| Crystal | Space group | Functional | Volume per atom [Å³ per atom] | experimental value |
|---|---|---|---|---|
| Mg2VB5 | Cmcm | r²SCAN | 9.2 | - |
| Ag2CuVO4 | Cc | r²SCAN | 13.3 | - |
| Pd3Pt3SnSi2 | P-6 | r²SCAN | 15.4 | - |
| YMoO3 | Pnma | r2SCANh | 12.1 | - |
| Ti4Co7Si4 | P-43m | r²SCAN | 12.1 | - |
| RbTaNb2O8 | C2/c | r2SCAN+rVV10 | 14.0 | - |
| Zn25Be2S26 | Imm2 | r²SCAN | 19.5 | - |
| NbGa2 | I41/amd | r²SCAN | 16.1 | - |
| wollastonite (CaSiO3) | P-1 | r²SCAN | 13.2 | volume 12.18 Å³/atom (diffraction) |
| W12Po2Se11S11 | P3 | r2SCAN+D4 | 20.3 | - |
| MnBe2As2 | P-3m1 | r²SCAN | 15.6 | - |
| Nb5S4 | I4/m | r²SCAN | 17.3 | - |
| Na2Zr7N10 | P2_1/m | r²SCAN | 13.2 | - |
| Co2Ir3Zn3 | P-6m2 | r²SCAN | 13.3 | - |
| calcium pyroselenite | C2/c | r²SCAN | 16.0 | CaSe2O5 (Pbca): volume 14.98 Å³/atom (diffraction) |
| VFeB6 | Pmn21 | r²SCAN | 7.4 | - |